{"compound": "trigonal PbGe2Te3", "space_group": "P-3m1", "system": "+0.5% biaxial strain parallel to (0001)", "method": "PBE", "strain energy [meV per atom]": 0.312, "mean in-plane normal stress in the tension-positive convention [GPa]": 0.374}
{"compound": "TaNbN2", "space_group": "Imm2", "method": "PBE", "theoretical minimum vertical band gap [eV]": 0.652}
{"compound": "hexagonal ordered In0.5Ga0.5Te", "space_group": "P-6m2", "system": "(0001)-plane biaxial strain: +1.6%, cell clamped out of plane", "method": "PBEsol+D3", "strain energy [meV per atom]": 4.290, "mean in-plane normal stress in the tension-positive convention [GPa]": 1.200}
{"compound": "In2GaAlO4", "space_group": "P-3m1", "method": "SevenNet-l3i5 (machine-learned potential)", "frequency of the lowest Γ-point optical mode (negative values denote imaginary frequencies) [cm⁻¹]": 35.34}
{"compound": "monoclinic BiSbS3", "space_group": "Cm", "method": "PBE+D3(BJ)", "E_f [eV per atom]": -0.40}
{"compound": "monoclinic In2Cu3ScO6", "space_group": "C2/m", "system": "(001)-plane biaxial strain: +2.4%, cell clamped out of plane", "method": "PBEsol", "theoretical band gap [eV]": 0.85}
{"compound": "hexagonal Al3Zr3C5", "space_group": "P6_3/mmc", "system": "+2% biaxial strain parallel to (0001)", "method": "r2SCAN", "atomic volume [A^3/atom]": 12.6}
{"compound": "hexagonal VN", "space_group": "P6_3mc", "method": "optB88-vdW", "atomic volume [A^3/atom]": 10.7, "experiment": "VN (Fm-3m): volume 8.79 Å³/atom (diffraction)"}
{"compound": "cubic Fe3O4", "system": "uniaxial [001] strain of -1%", "method": "PBEsol", "magnetic moment per atom [μB/atom]": 0.57, "experiment": "unstrained Fe3O4 (Fd-3m): saturation moment per atom 0.6 μB (0 K)"}
{"compound": "monoclinic FeCrB8", "space_group": "P2/m", "method": "PBEsol", "a [Å]": 4.583, "unit cell dimension b [Å]": 2.923, "c [Å]": 5.351, "ρ_calc [g cm⁻³]": 4.502, "average nearest-neighbor distance ⟨d_NN⟩ [Å]": 1.773, "∠(a, c) of the conventional cell [deg]": 90.32}
{"compound": "rhombohedral ordered AlP0.5As0.5", "space_group": "R3m", "method": "PBE", "C13 [GPa]": 37.32, "C33 [GPa]": 149.4, "C44 [GPa]": 38.27, "VRH Poisson's ratio": 0.257, "hardness (Vickers, empirical estimate) [GPa]": 6.540, "polycrystalline longitudinal sound velocity [km s⁻¹]": 6.648}
{"compound": "cubic perovskite FeSrO3", "space_group": "Pm-3m", "method": "PBEsol", "C44 [GPa]": 109.8, "maximum local spin moment [μ_B]": 2.786, "VRH Poisson's ratio": 0.251, "polycrystalline longitudinal sound velocity [km s⁻¹]": 7.274, "polycrystalline transverse sound velocity [km s⁻¹]": 4.193, "Θ_D (elastic) [K]": 624.4, "experiment": "ordered moment 2.7 μB (perovskite, for Fe, 77 K, helical spin structure)"}
{"compound": "ScCu4Al8", "space_group": "I4/mmm", "method": "r2SCAN", "E_f [eV per atom]": -0.31}
{"compound": "tetragonal ordered Hf0.25Zr0.75O2", "space_group": "P-4m2", "method": "PBE", "atomic volume [A^3/atom]": 11.4}
{"compound": "HfSi2O6", "space_group": "C2", "method": "PBEsol", "atomic volume [A^3/atom]": 15.5}
{"compound": "orthorhombic TaLi3O4", "space_group": "Pmn2_1", "method": "PBEsol", "ρ_calc [g cm⁻³]": 4.962, "average nearest-neighbor distance ⟨d_NN⟩ [Å]": 1.896, "a [Å]": 6.568, "unit cell dimension b [Å]": 5.659, "mean Ta-site bond distance (CN = 4) [Å]": 1.864}